Compound & Symmetry & measured & Theory & Volume [Å³ per atom] \\
\hline
Hf2AgCd intermetallic & P4mm, #99 & - & r2SCAN meta-GGA & 20.4 \\
CdAg2GeTe2S2 & C2, #5 & - & r2SCAN+rVV10 & 26.6 \\
Sc2MgHf intermetallic & P4/mmm, #123 & - & r2SCAN+rVV10 & 23.2 \\
Th2CH2 & P-3m1 & - & r2SCAN meta-GGA & 15.9 \\
TaFeGe & P-62m & - & r2SCAN meta-GGA & 14.4 \\
Pd5AuBi2 intermetallic & Pmma, #51 & - & r2SCAN meta-GGA & 17.9 \\
tin ruthenium oxide (Sn7RuO16) & C2, #5 & - & r2SCANh & 11.6 \\
CaSc4Au5 & P4/mmm & - & r2SCAN meta-GGA & 20.1 \\
lead oxide (PbO) & P4/nmm, #129 & volume 19.68 Å³/atom (77 K, diffraction) & r2SCAN+U & 21.2 \\
La3GaSe6 & Cmc21 & - & r2SCAN meta-GGA & 29.7 \\
mercury zinc technetium selenide (Hg24Zn7TcSe32) & I-42m, #121 & - & r2SCAN+rVV10 & 27.3 \\
praseodymium zinc iodide (Pr2Zn2I) & P63/mmc, #194 & - & r2SCAN+rVV10 & 27.2 \\